Simulation summary

1. GaLu2Ni (P4/mmm, tetragonal): r²SCAN volume 19.3 Å³/atom
2. BeTe4Zn3 (P-43m, cubic): HSE volume 27.2 Å³/atom
3. Al3IrLa (I4mm, tetragonal): r²SCAN volume 20.2 Å³/atom
4. La3Ga4 (Immm): r²SCAN volume 26.3 Å³/atom
5. As3Ga4In2P3 (P1, triclinic): r²SCAN volume 23.2 Å³/atom
6. Cu2Ge2Mg2Y (R-3m, rhombohedral): GGA-PBEsol volume 17.5 Å³/atom
7. Fe2Ge (I4/mmm, tetragonal): GGA-PBEsol volume 12.0 Å³/atom
8. orthorhombic LaO3Ti (Pnma, orthorhombic): GGA-PBEsol volume 12.0 Å³/atom [observed: volume 12.52 Å³/atom (diffraction)]
9. As4HfSc7 (I-42m, tetragonal): GGA-PBEsol volume 19.3 Å³/atom
10. Zr6BSb2 (P-62m): PET-OMat-S (machine-learned potential) volume 20.7 Å³/atom
11. LuInI6 (C2): HSE06+D3 volume 42.5 Å³/atom
12. Na2PS4Tl (I-42m, tetragonal): PET-OMat-S (machine-learned potential) volume 25.8 Å³/atom
13. Ba2Cu4Zn5 (C2/m, monoclinic): PET-OMat-S (machine-learned potential) volume 21.2 Å³/atom
14. InPd2RhSn2Y3 (Amm2, orthorhombic): GGA-PBEsol volume 20.8 Å³/atom
15. Mg4Se5Sn (Imm2, orthorhombic): r²SCAN volume 28.2 Å³/atom
16. Ge2Ni2Zr (P4/nmm, tetragonal): r²SCAN volume 14.6 Å³/atom